{"compound": "trigonal barium silicide (11-20) surface", "space_group": "P-3m1", "system": "10.2 Å film", "method": "r²SCAN", "electronic density of states near the Fermi level (within about 0.2 eV) [states/eV per atom]": 0.271}
{"compound": "rhombohedral CN₃Ti₂Zr₂", "space_group": "R3m", "system": "neutral titanium monovacancy (next to 6 N), 32-atom cell", "method": "PBEsol", "electronic density of states near the Fermi level (within about 0.4 eV) [states/eV per atom]": 0.271}
{"compound": "monoclinic ordered Mg₀.₅Zn₀.₅Cl₂", "space_group": "C2/m", "system": "ultrathin sheet, 1 layer", "method": "PBE+D3(BJ)", "ionization potential (IP) [eV]": 7.89}
{"compound": "trigonal Hg₃Mg₃S₅Se", "space_group": "P31m", "method": "r²SCAN", "remark": "doubtful: it includes the strain energy of another functional's geometry", "formation energy per atom [eV per atom]": -0.90}
{"compound": "zircon-type lutetium(III) phosphate", "method": "PBEsol", "volume [A^3/atom]": 11.5, "measured": "volume = 11.45 Å³/atom (diffraction)"}
{"compound": "Ge3Si", "space_group": "C2/m", "system": "(100) surface, 19.5 Å film, hydrogen-capped", "method": "HSE06@PBE", "calculated Eg^dir [eV]": 1.254}
{"compound": "orthorhombic BrCl₃Cs₂I₂Pb₂", "space_group": "Pmmm", "method": "PBEsol", "crystal density [g/cc]": 4.564, "avg. NN distance rNN [Å]": 3.132, "lattice constant a [Å]": 5.603, "cell length b [Å]": 6.298, "length of lattice vector c [Å]": 11.55, "average distance between Br and its 2 nearest neighbours [Å]": 2.976}
{"compound": "ThCr2Si2-type Ir₂Si₂Y", "system": "neutral yttrium monovacancy, 25-atom cell", "method": "r2SCAN+rVV10", "electronic density of states near the Fermi level (within about 0.4 eV) [states/eV per atom]": 0.312}
{"compound": "chalcopyrite magnesium silicon nitride (110) surface", "space_group": "I-42d", "system": "8.1 Å film", "method": "PBEsol", "electron affinity (EA) [eV]": 2.82}
{"compound": "monoclinic Br₄Cl₂F₆Ti₃", "space_group": "C2/m", "method": "PBE+D3(BJ)", "volume [A^3/atom]": 24.1}
{"compound": "monoclinic ordered Si₀.₅Ge₀.₅", "space_group": "Pm", "method": "PET-OMAD-S (machine-learned potential)", "volume [A^3/atom]": 21.2}
{"compound": "rhombohedral HgPbSe₂", "space_group": "R3m", "method": "HSE06@PBE", "calculated electronic band gap [eV]": 1.02}
{"compound": "AlCo", "space_group": "P-6m2", "system": "Pt substituting for Co, 1 in 18", "method": "PBEsol", "substitution energy E_sub [eV]": -1.02}
{"compound": "monoclinic GaInN₃Y", "space_group": "Cc", "method": "PBE", "average ε∞": 6.717}
{"compound": "trigonal CSiSn", "space_group": "P3m1", "system": "antimony-on-tin substitution (4-fold site), 1 in 8", "method": "LDA", "remark": "doubtful: it includes the strain energy of another functional's geometry", "substitution energy E_sub [eV]": 1.57}
{"compound": "zirconium sulfocarbide MAX phase", "space_group": "P6₃/mmc", "system": "boron-on-carbon substitution, 1 in 8", "method": "LDA", "electronic density of states near the Fermi level (within about 0.4 eV) [states/eV per atom]": 0.211}